Computed values

| compound | symmetry | case | method | volume [Å³ per atom] | observed |
|---|---|---|---|---|---|
| Ge2SiN4 | Cc | -1.5% biaxial strain in the (010) plane | SevenNet-0 (machine-learned potential) | 10.7 | - |
| Ga4ZnCdO8 | F-43m, cubic | - | SevenNet-l3i5 (machine-learned potential) | 11.4 | - |
| ZnGaScO4 | R3m, rhombohedral | -3% uniaxial strain parallel to [11-20] | PET-OMat-S (machine-learned potential) | 11.6 | - |
| AlCu2Ag | P-6m2, hexagonal | - | DFT-LDA | 13.3 | - |
| SnSi5 | P3m1 | - | r²SCAN | 22.4 | - |
| Zn4RbAs3 | P4/mmm, tetragonal | -0.8% uniaxial strain parallel to [110] | PBEsol+D3(BJ) | 20.5 | unstrained Zn4RbAs3 (P4/mmm): volume 22.52 Å³/atom (200 K, diffraction) |
| VAgK2S4 | Fddd, orthorhombic | - | revPBE | 29.3 | volume 26.18 Å³/atom (diffraction) |
| Pd2CoFe9 | P4/mmm, tetragonal | (001) biaxial strain, ε = +0.75% | GGA-PBEsol | 12.0 | - |
| rock-salt PbTe | - | - | GGA-PBE | 35.3 | volume 33.61 Å³/atom (298 K, diffraction) |
| TiSrO3 | Amm2, orthorhombic | - | GGA-PBE | 12.3 | TiSrO3 (Pm-3m): volume 11.91 Å³/atom (diffraction) |
| Ti2WHfSi4 | Pm, monoclinic | - | GGA-PBEsol | 14.9 | - |
| La2BeAs2Te | P-6m2, hexagonal | - | PW91 | 33.9 | - |